Computed values

LaAsO₃ [P2₁/m] by r²SCAN -> unsigned quadrupole coupling constant (QCC) of As 201 MHz, highest nuclear quadrupole resonance frequency of arsenic 101 MHz
CaRu₂SiC [Cmcm] by r²SCAN -> colour parameter L* 72, a* coordinate in CIELAB color space -1, CIE 1976 b* coordinate 0.00, C* (CIELAB color) 1
HoIrF₇ [P2₁] by r²SCAN -> electron mass parallel to the b-axis 23 m0, conduction-band effective mass at 21° from the a axis 41 m0
CaMg2Si2 [I4/mmm] by r²SCAN -> bulk modulus K 58 GPa
Mg₅PdAu₂ [Pbam] by r²SCAN -> hyperbolic bandwidth 0.00 eV, mean ε2 over 800–2500 nm (interband only, no Drude term) 48
Tl₂PuO₂Cl₄ [C2/m] by r2SCAN+rVV10 -> enthalpy of formation -1.83 eV atom⁻¹
Mg5Pd [Pmma] by r²SCAN -> cell volume per atom 20.4 Å³ per atom
Cs₄Sr₃Br₁₀ [I4/mmm] by r2SCAN+rVV10 -> Cs 5p electron count per atom (filled states) 6.0, DOS-weighted average of E − E_VBM over occupied Cs 5p states -6.70 eV, Br 4p electron count per atom (filled states) 5.8, DOS-weighted average of E − E_VBM over occupied Br 4p states -0.86 eV
C12H14BiBr5N2 [P21] by r2SCAN+rVV10 -> ⟨V_Bader⟩(N) 11.5 Å³, ⟨V_Bader⟩(H) 6.0 Å³, ⟨V_Bader⟩(Bi) 22.0 Å³, ⟨V_Bader⟩(C) 10.6 Å³, ⟨V_Bader⟩(Br) 41.4 Å³
C₁₇H₁₃CuN₃O₆ [C2] by r2SCAN+rVV10 -> C 2p electron count per atom (filled states) 2.6, DOS-weighted average of E − E_VBM over occupied C 2p states -5.38 eV, O 2p electron count per atom (filled states) 4.7, DOS-weighted average of E − E_VBM over occupied O 2p states -3.50 eV
NaSrP₃O₉ [P1̄] by r²SCAN -> dE_g/dP 67.2 meV/GPa, calculated dE_g/d ln V -3.34 eV, calculated hydrostatic deformation potential of the lowest direct gap (dE/d ln V) -3.61 eV, bulk modulus −V(∂P/∂V) 49.7 GPa
La₅Si₂Sb [I4/mcm] by r²SCAN -> net magnetization 0.26 μB per atom
C₄H₅O₂N₃ [P2₁] by r2SCAN+rVV10 -> average net Bader charge per C atom 0.83 e, average net Bader charge per H atom 0.45 e, average net Bader charge per O atom -1.27 e, average net Bader charge per N atom -1.02 e
Ag₃Ni₂O₄ [P6₃/mmc] by r²SCAN -> ħω_p (intraband, unscreened) 2.97 eV, unscreened plasma energy (minimum over polarisation directions) 1.20 eV, solar-weighted absorptance of an optically thick sample 60 %, visible light transmittance of a 10 nm film 46 %, mean ε2 over 800–2500 nm (interband only, no Drude term) 9.2
ScPO₄ [P6₄22] by r²SCAN -> ⟨V_Bader⟩(Sc) 10.4 Å³, ⟨V_Bader⟩(P) 2.8 Å³, ⟨V_Bader⟩(O) 20.4 Å³
PbSbO₂Br [Cmcm] by r2SCAN with spin–orbit coupling -> r2SCAN Eg w/ SOC 2.20 eV; vs experimental value: PbSbO2Br (alloy, I4/mmm): band gap = 2.67 eV (UV/Vis diffuse reflectance)
LaTa2O5N [Pc] by r²SCAN -> VB1–VB2 splitting 0.01 eV
Eu₅Sn₃H [I4/mcm] by r²SCAN -> bulk modulus K 37 GPa
BaSb₂Cl₁₂ [P1] by r2SCAN+rVV10 -> Ba 5p electron count per atom (filled states) 6.0, DOS-weighted average of E − E_VBM over occupied Ba 5p states -11.53 eV, Sb 5s electron count per atom (filled states) 1.3, DOS-weighted average of E − E_VBM over occupied Sb 5s states -10.41 eV, Sb 5p electron count per atom (filled states) 2.2, Cl 3p electron count per atom (filled states) 5.4
Ag₂PbAlF₈ [P1̄] by r²SCAN -> hole mass along an axis tilted 19° from [11̄0] 3.3 m0, hole effective mass at 24 degrees from the direction perpendicular to the bc plane 3.4 m0, valence-band hole effective mass at an angle of 10° to the reciprocal axis c* 12 m0
ordered NiSe₀.₅S₀.₅ [Cmm2] by r²SCAN -> bulk modulus K 48 GPa
PuNi4Cd [F-43m] by r²SCAN -> optical dielectric constant (real part, 633 nm) -3.4, optical dielectric constant (imaginary part, 633 nm) 22
Mg₁₄SiSb [P6̄m2] by r²SCAN -> enthalpy of formation -0.01 eV atom⁻¹
HgPtCl5 [C2/c] by r2SCAN+rVV10 -> absorption cross section per unit volume of a small sphere in water from 400 to 700 nm 5.9 μm²/μm³, absorption cross section per unit volume of a small sphere in water from 700 to 1350 nm 13 μm²/μm³